formula  symmetry  system  theory  result  measured
VP2O7  Cc  -  r2SCAN+U  volume per atom 11.9 Å³/atom  VP2O7 (P21): volume 12.38 Å³/atom (diffraction)
Li2O4TiV  P2/m  -  r2SCAN+U  E_f -2.65 eV atom⁻¹  -
AgSe3Ta  Cmcm  -  r2SCAN+D4  theoretical VBM–CBM gap 0.00 eV  -
MoO5Sr2  Cmcm  NSP calculation  PBE  volume per atom 16.9 Å³/atom  -
Mg4P2Te  Fd-3m  ion: Mg, by: vacancy, directions: 1  a learned potential (on structures that it relaxed and DFT didn't)  E_m(V_Mg) along the lowest-barrier path (MLIP) 0.54 eV  -
CaFeN  P42/mmc  -  r²SCAN  largest atomic magnetic moment 2.24 μ_B; magnetic polarization J 0.00 T; Fermi-level spin polarization magnitude 0.0 %; energy change from FM to the most stable non-FM ordering -387 meV per magnetic atom  -
γ-FeLiO2  -  -  r2SCAN linear response  molecular-field Néel point from a linear-response calculation 716 K  -
MgSi2Y2  P4/mbm  -  r²SCAN  E_f -0.79 eV atom⁻¹  -